## tetragonal CdHgTe2 in P-4m2
PBE0 results
calculated band-gap energy: 1.11 eV

## HfSTe in P-3m1, on the lattice of MoSTe
rev-vdW-DF2 results
N(E) within ~0.2 eV of EF: 0.862 states/eV per atom

## monoclinic Ti2PtNiSi4 in Pm, -1.6% biaxial strain in the (001) plane
DFT-PBE results
N(E) within ~0.2 eV of EF: 0.402 states/eV per atom
strain energy Es: 4.850 meV/atom
avg. in-plane stress (+ = tension): -2.881 GPa

## rhombohedral HfTaO4 in R-3m
TPSS results
remark: doubtful: it includes the strain energy of another functional's geometry
heat of formation: -2.93 eV/atom

## orthorhombic HNiS2 in Cmcm
DFT (LDA) results
N(E) within ~0.2 eV of EF: 0.314 states/eV per atom

## orthorhombic NaMnAsO4 in Pnma
HSEsol results
remark: not the ground state
max. atomic spin moment ms: 4.219 Bohr magnetons

## hexagonal HgO in P6_3mc
PW91 results
V/N: 18.5 A^3/atom
observed: HgO (Imm2): volume = 16.13 Å³/atom (diffraction)

## omega-Ti, -0.8% biaxial strain in the (11-20) plane
MACE-MPA-0 (machine-learned potential) results
lowest zone-center optical phonon frequency (negative if imaginary): 88.77 cm^-1

## monoclinic CdMnTe2 in Cm, +3.6% uniaxial strain along [010]
DFT-PBEsol results
calculated band-gap energy: 0.91 eV
observed: unstrained CdMnTe2 (alloy, F-43m): band gap = 2.2 eV (293 K, optical absorption edge)

## tetragonal ZrTiN2 in P4/mmm, at 1.5 GPa
DFT-PBEsol results
(V − V0)/V0: -0.534 %

## orthorhombic GeHf2O6 in C222
DFT (r2SCAN) results
remark: doubtful
directionally averaged hole effective mass (harmonic mean): 2.763 m_0

## tetragonal Cs2FeCl4 in I4/mmm
DFT-PBE results
DOS at EF: 0.930 states/eV per atom
spin polarisation in the vicinity of the Fermi level: -100 %
max. atomic spin moment ms: 3.528 Bohr magnetons

## rutile MgF2 in P4_2/mnm
DFT-PBE results
lowest zone-center optical phonon frequency (negative if imaginary): 90.71 cm^-1
average ε∞: 1.971
static refractive index n(0) averaged over directions: 1.404
ne − no: 0.011
observed: electronic permittivity = 1.9 (rutile), refractive index = 1.378 (293 K), size of the birefringence = 0.012 (single crystal, green light, optically positive)

## monoclinic Zr3TaS8 in P2/m
r²SCAN+D3(BJ) results
remark: doubtful: the average over energy may be far from the value at the Fermi level itself, and can even change the other way
N(E) within ~0.4 eV of EF: 0.267 states/eV per atom

## SnBiSbTe4, 2D sheet, +1.5% biaxial strain in its plane
DFT-PBE results
directionally averaged hole effective mass (harmonic mean): 0.567 m_0
strain energy Es: 3.113 meV/atom
mean in-plane stress (σxx + σyy)/2 (negative in compression): 1.349 N/m

## trigonal Zn2SSe in P3m1, +2% uniaxial strain along [11-20], other dimensions held
SevenNet-0 (machine-learned potential) results
remark: without LO-TO splitting
ω_max(Γ): 256 cm^-1

## cubic K2SeBr6 in Fm-3m, -1% uniaxial strain along [111]
DFT-PBE results
calculated band-gap energy: 1.62 eV

## trigonal SnGeSi2O8 in P3, +2.4% biaxial strain in the (0001) plane
GLLB-SC results
calculated band-gap energy: 6.65 eV

## LiMnNiF6 in C2/c
PBE+U results
V/N: 11.0 A^3/atom

## L12 LiAu3
DFT-PBE results
remark: doubtful
N(E) within ~0.2 eV of EF: 0.306 states/eV per atom
average Fermi velocity: 7.384 10⁵ m/s

## hexagonal In2GaAlO6 in P-6m2, +2% biaxial strain in the (11-20) plane
DFT-PBEsol results
unit-cell edge length a: 3.328 Å
lattice constant c: 12.22 Å
density: 6.101 g/cm³
⟨dNN⟩: 1.979 Å
shortest In–X distance (X in the first shell): 2.188 Å
longest In bond length in the first coordination shell: 2.218 Å

## trigonal Al3As2Sb in P3m1, +1% biaxial strain in the (0001) plane
DFT (LDA) results
V/N: 24.7 A^3/atom

## monoclinic H4CoO2BrCl in Cm, spins alternating (001) planes
hybrid DFT (HSE06) results
calculated minimum direct band gap: 4.393 eV
max. atomic spin moment ms: 2.710 Bohr magnetons

## Al4PAs3 in Pmm2, +1% biaxial strain in the (001) plane
HSE06@PBE results
calculated band-gap energy: 1.99 eV